According to r²SCAN, SiGe [C2/c, no. 15] has a smallest first-neighbour distance of silicon of 2.355 Å and a maximum first-shell bond length around silicon of 2.401 Å. According to GGA-PBE, TiMoPt2Ni2 [C2/m, no. 12] ((001)-plane biaxial strain: -1%) has a maximum first-shell bond length around titanium of 2.841 Å and a strain along the (001) plane normal of 1.119 %. According to PET-OMat-S (machine-learned potential), FePtNi3 [I4mm] (remark: without LO-TO splitting) has a highest-frequency Γ mode without LO–TO splitting of 266 1/cm. According to GGA-PBEsol, SnSi5C6 [Cm, no. 8] has a volume per atom of 11.2 Å^3/atom. At the MACE-MPA-0 (machine-learned potential) level, CoNi3Si8 [Cmmm] (+1.5% uniaxial strain along [001]) shows a strain energy of 1.523 meV atom⁻¹ and a uniaxial stress (+ tensile, − compressive) of 2.447 GPa. At the GGA-PBEsol level, GeSi4C4Sn [Imm2, no. 44] ((001)-plane biaxial strain: -1.5%) shows a calculated band gap Eg of 0.00 eV. According to LDA, TiSiC2 [P3m1, no. 156] ((0001)-plane biaxial strain: -1%) has a calculated lowest direct bandgap of 1.006 eV. According to GGA-PBEsol, InBa2NbO6 [P4/mmm, no. 123] (remark: doubtful: the gap is so narrow that the bands may be crossed or inverted) has a calculated lowest direct bandgap of 1.432 eV. According to GGA-PBEsol, a 2D sheet of Sn3S4Se2 (remark: doubtful) has a me* of 0.35 m_e. At the GGA-PBEsol level, GePN3 [Amm2] shows a calculated lowest direct bandgap of 1.059 eV. At the GGA-PBE level, ZnGeN2 [P-6m2, no. 187] shows a density of states within about 0.2 eV of the Fermi energy of 0.249 states/eV per atom and an avg. Fermi velocity vF of 2.945 10⁵ m/s. According to GLLB-SC, YScGaN3 [Imm2, no. 44] has a hole effective mass mh* harmonically averaged over directions of 0.544 m_e. According to GGA-PBEsol, Ti2SiTe6 [C2/m, no. 12] ((001)-plane biaxial strain: +1%) has a density of states within about 0.2 eV of the Fermi energy of 0.461 states/eV per atom. At the SevenNet-l3i5 (machine-learned potential) level, GeZnSi2O6 [R3, no. 146] (remark: doubtful: it relaxed to a cell whose proportions differ from the given one's by over 8%) shows a bulk modulus of 38 GPa. According to HSE06@PBE, CsBiNb2O7 [P4/mmm, no. 123] has a calculated lowest direct bandgap of 4.091 eV. At the GGA-PBEsol level, Fe2Co3Pd3 [R-3m, no. 166] shows a volume per atom of 12.5 Å^3/atom. At the optB88-vdW level, V2W2CN3 [Pmm2, no. 25] ((001)-plane biaxial strain: +1%) shows a calculated band gap Eg of 0.00 eV. According to LDA, HgCdSeTe [Pmm2] (-4.5% biaxial strain in the (010) plane) has a strain energy of 28.15 meV atom⁻¹ and an average in-plane normal stress (+ tensile, − compressive) of -3.241 GPa. At the r2SCAN+rVV10 level, WSTe [P3m1, no. 156] shows a density of states within about 0.4 eV of the Fermi energy of 0.383 states/eV per atom. At the vdW-DF-cx level, B8N7As [Fmm2, no. 42] shows a hole effective mass mh* harmonically averaged over directions of 0.849 m_e. According to PET-OMat-S (machine-learned potential), TaHf2C3 [Immm, no. 71] has a bulk modulus of 257 GPa. At the SevenNet-0 (machine-learned potential) level, IrCo5 [Amm2, no. 38] shows a volume per atom of 11.4 Å^3/atom. At the LDA level, Pb2YNbO6 [Fm-3m, no. 225] (same cell size and shape as Ba2YNbO6) (remark: without LO-TO splitting) shows a highest-frequency Γ mode without LO–TO splitting of 829 1/cm. At the BLYP level, L12 Pt3Ni [Pm-3m, no. 221] shows a bulk modulus of 194 GPa. In experiments on ScMn6Sn6 (P6/mmm), the ordered moment is 2.19 μB (for Mn, 2 K, neutron diffraction). At the GGA-PBEsol level, ScMn6Sn6 [P6/mmm, no. 191] (alternating spin-up and spin-down (0001) planes) shows a density of states within about 0.4 eV of the Fermi energy of 0.747 states/eV per atom, a maximum local spin moment of 2.252 μB and an energy referenced to the solution from a ferromagnetic initial guess of 60.76 meV per Mn atom. According to GGA-PBEsol, Cu2ZnHfSe4 [I-42m] (at 4 GPa) (remark: doubtful) has a hole effective mass mh* harmonically averaged over directions of 1.063 m_e. At the GGA-PBEsol level, hexagonal InGaO3 (+0.5% uniaxial deformation along [0001]) shows a mean transverse strain ε_trans of -0.153 %. At the AM05 level, Mg2SnCdS4 [P4/mmm] shows a density of states within about 0.2 eV of the Fermi energy of 0.079 states/eV per atom. According to GGA-PBEsol, Mg3ZnO4 [P3m1, no. 156] ((11-20)-plane biaxial strain: +1.5%) has a me* of 0.30 m_e. According to MACE-MPA-0+D3(BJ) (machine-learned potential), InGaP2 [Pmn21, no. 31] has a volume per atom of 23.0 Å^3/atom. According to MACE-MPA-0 (machine-learned potential), SnSiO4 [Cmmm, no. 65] ((010)-plane biaxial strain: -1.5%) has a strain energy of 10.28 meV atom⁻¹ and an average in-plane normal stress (+ tensile, − compressive) of -11.09 GPa. As measured, GeBi4Te7 (P-3m1) at ambient pressure has a band gap of 0.21 eV (electrical resistivity). At the HSE06@PBE level, GeBi4Te7 [P-3m1] (at 2 GPa) (remark: doubtful: the step to a band edge, which was taken from another method's bands, may not hold here) shows a calculated band gap Eg of 0.58 eV.